formula, method, cell volume per atom [Å³ per atom], expt.
Ruddlesden-Popper barium orthostannate, r2SCAN, 16.4, volume = 16.17 Å³/atom (diffraction)